DFT results

crystal; space group; functional; calculated band gap [eV]; measured
Cu3Au3Ta2Se8; C222, no. 21; HSE; 1.72; -
Tl2Hg4AlCl9; P1; HSEsol; 3.68; -
CrRh3O6; Pc, no. 7; HSE; 2.89; -
RbTaN2; I-42d, no. 122; HSE; 3.46; RbTaN2 (Pbca): band gap = 2.5 eV (powder, diffuse reflectance)
Li5In10As; P4/mmm; r²SCAN+rVV10; 0.00; -
ordered Mg0.5Zn0.5P2; P41, no. 76; HSEsol; 2.05; -
CsAu; Fm-3m, no. 225; r²SCAN; 2.35; CsAu (CsCl type, Pm-3m): optical gap = 2.6 eV (298 K)
Mg3As2I12; P622, no. 177; HSE; 3.63; -
TlOs2O2Br4; Cmmm, no. 65; r²SCAN+rVV10; 0.00; -
Sr4RuO6; R-3c, no. 167; HSE; 1.94; -
RbKTe2; Pbam; r²SCAN+rVV10; 0.30; -
SrTe3; P-421m, no. 113; HSE; 1.23; -
Tl2CdO2; P-3m1, no. 164; HSE; 1.12; -
Ba2PI; R3m; r²SCAN+rVV10; 1.62; -
In2Te3; R-3m, no. 166; HSE06+D3; 0.00; In2Te3 (sphalerite, high-temperature, F-43m): band gap = 1.0 eV (298 K, approximate)
HfTa6TeO20; P-4m2, no. 115; HSE; 1.78; -